{"formula": "ThLi₂Br₆", "sg": "P3̄1m, no. 162", "xc": "BEEF-vdW", "theoretical band gap [eV]": 3.75}
{"formula": "ordered Mg₀.₂Zn₀.₈S₀.₆Se₀.₄", "sg": "R3m, no. 160", "case": "+3.6% uniaxial strain along [1-100]", "xc": "r2SCAN meta-GGA", "remark": "without LO-TO splitting", "top optical phonon [cm⁻¹]": 380}
{"formula": "Pd₂B", "sg": "Pnnm, no. 58", "case": "-1% uniaxial strain along [001]", "experiment": "unstrained Pd2B (Pnnm): volume 12.47 Å³/atom (diffraction)", "xc": "r2SCAN meta-GGA", "volume [Å³ per atom]": 12.6}
{"formula": "RbO₂Cl", "sg": "Cmcm, no. 63", "case": "on the lattice of KO2Cl", "xc": "DFT-LDA", "mean electronic relative permittivity": 2.818, "long-wavelength refractive index (mean over directions)": 1.679}
{"formula": "ordered Mg₀.₅Zn₀.₅S", "sg": "Pna2₁, no. 33", "xc": "DFT-LDA", "theoretical band gap [eV]": 2.82}
{"formula": "InGa5BAs7", "sg": "R3m", "xc": "HISS", "theoretical band gap [eV]": 0.42}
{"formula": "Ni4SiAs3", "sg": "P-6m2", "xc": "DFT-LDA", "density of states within about 0.2 eV of the Fermi level [states/eV per atom]": 0.497}
{"formula": "Al₂Mo₃TaTi₄", "sg": "P4mm, no. 99", "xc": "r2SCAN meta-GGA", "resistivity from phonons at 300 K (in the basal plane) [μΩ cm]": 29.72, "resistivity from phonons at 300 K (along c) [μΩ cm]": 277.5, "electron-phonon coupling constant λ": 0.684, "electrons' mean free path at 300 K [nm]": 3.208}
{"formula": "ZnSb₂S", "sg": "R3m, no. 160", "xc": "rVV10", "remark": "doubtful: the gap is so narrow that the bands may be inverted", "mean electron mass [electron masses]": 0.05}
{"formula": "CsCl-type ruthenium aluminide", "case": "-4.5% uniaxial strain along [111]", "experiment": "unstrained RuAl (Pm-3m): resistivity 14.3 μΩ cm (polycrystal, 300 K, van der Pauw)", "xc": "r2SCAN meta-GGA", "lowest optical phonon at the zone centre (negative if imaginary) [cm⁻¹]": 309.4, "resistivity from phonons at 300 K (in the basal plane) [μΩ cm]": 6.994, "resistivity from phonons at 300 K (along c) [μΩ cm]": 6.483, "electron-phonon coupling constant λ": 0.389, "electrons' mean free path at 300 K [nm]": 8.797}
{"formula": "silicon carbide", "sg": "C2/m, no. 12", "case": "-2.4% uniaxial strain along [100]", "xc": "OFR2", "energy relative to the unstrained cell [meV/atom]": 8.550, "uniaxial stress, positive in tension [GPa]": -10.11}
{"formula": "AgCuAl2", "sg": "P63mc", "xc": "DFT-LDA", "density of states within about 0.2 eV of the Fermi level [states/eV per atom]": 0.232}
{"formula": "LiRhSSe", "sg": "R3m", "xc": "GGA-PBEsol", "remark": "without LO-TO splitting", "top optical phonon [cm⁻¹]": 301}
{"formula": "sodium arsenide", "sg": "Pm3̄m, no. 221", "xc": "PBEsol+D3(BJ)", "hole mass (harmonic mean over directions) [m_e]": 1.269}
{"formula": "PdSr₂O₄", "sg": "Cmmm, no. 65", "xc": "r2SCAN meta-GGA", "remark": "without LO-TO splitting", "top optical phonon [cm⁻¹]": 504}
{"formula": "ordered LiSrBr₀.₅Cl₂.₅", "sg": "P1, no. 1", "xc": "HSE06 hybrid DFT", "density [g/cm³]": 2.771, "mean distance to the nearest neighbour [Å]": 2.542, "lattice constant a [Å]": 7.029, "lattice constant b [Å]": 6.986, "lattice constant c [Å]": 7.367, "mean distance from the Sr site to its 6 nearest neighbours [Å]": 2.929}